First-principles data

When monoclinic Hg$_{6}$Sn$_{2}$Se$_{7}$Te (space group Pm, monoclinic) is calculated with PET-OMAD-S (machine-learned potential), the lowest zone-center optical phonon frequency (negative if imaginary) is 22.19 1/cm. We ran MACE-MPA-0 (machine-learned potential) on orthorhombic HfZrTi$_{2}$N$_{4}$ (space group Pmmm, orthorhombic) (+0.8% (010) biaxial strain) (remark: without LO-TO splitting) and found that its maximum zone-center phonon frequency (no LO-TO splitting) is 555 1/cm. When monoclinic TaNbO$_{5}$ (space group Pm, monoclinic) (-1% axial strain in the [001] direction) is calculated with DFT-PBE, the computed minimum direct band gap is 2.293 eV. When orthorhombic AlNbO$_{4}$ (space group Cmmm, orthorhombic) (+2% (001) biaxial strain) is calculated with PET-OMat-S (machine-learned potential), the strain energy is 9.910 meV per atom and the mean in-plane stress σ$_{∥}$ (positive = tensile) is 7.142 GPa. We ran DFT-PBEsol on La4Mn3RuSi4 (space group Pmm2) and found that its D$_{calc}$ is 6.468 g/cm³, its mean NN distance is 2.603 Å, its cell length a is 4.067 Å, its length of lattice vector b is 8.100 Å, its c-axis lattice parameter is 7.278 Å and its mean distance between the ruthenium site and the 4 closest atoms is 2.397 Å. We ran DFT-r2SCAN on monoclinic Li$_{3}$AuCr$_{2}$O$_{6}$ (space group C2/m, monoclinic) and found that its maximum atom-resolved spin moment is 2.810 Bohr magnetons. When RbH (Fm-3m) is measured, the volume is 27.35 Å³/atom (298 K, diffraction). When NaCl-type RbH is calculated with MACE-MPA-0 (machine-learned potential), the volume per atom is 26.9 Å³/atom. We ran DFT (LDA) on trigonal InGaSb$_{2}$ (space group P3m1, trigonal) (remark: doubtful) and found that its second-order elastic constant C$_{44}$ is 21.39 GPa, its polycrystalline Poisson's ratio ν (Hill average) is 0.281, its H$_{V}$ (empirical estimate) is 3.854 GPa, its longitudinal sound velocity v$_{l}$ (polycrystalline) is 3.805 km/s, its polycrystalline shear wave velocity is 2.102 km/s and its Debye characteristic temperature from elastic data is 222.5 K. Measurements on unstrained ZrO2 (P21/c) find a volume of 11.88 Å³/atom (diffraction). When rutile-type ZrO2 (space group P42/mnm) (+2.4% biaxial strain in the (100) plane) is calculated with rigid-ion Morse (force field), the volume per atom is 13.0 Å³/atom. We ran DFT-PBEsol on triclinic NaLiLa$_{2}$Hf$_{4}$O$_{12}$ (space group P1, triclinic) (keeping the NaLiLa$_{2}$Ti$_{4}$O$_{12}$ lattice) and found that its computed minimum direct band gap is 3.526 eV. We ran DFT-r2SCAN on CoPdNi2Si8 (space group Cm) (at 3 GPa) and found that its cell length a is 12.70 Å, its length of lattice vector b is 3.803 Å, its c-axis lattice parameter is 6.660 Å, its D$_{calc}$ is 5.306 g/cm³, its mean NN distance is 2.304 Å and its shortest Si–neighbor distance in the first coordination shell is 2.278 Å. When monoclinic In$_{2}$V$_{2}$O$_{3}$S$_{3}$ (space group C2, monoclinic) (+1.6% (001) biaxial strain) is calculated with vdW-DF-C09, the computed energy gap is 0.00 eV.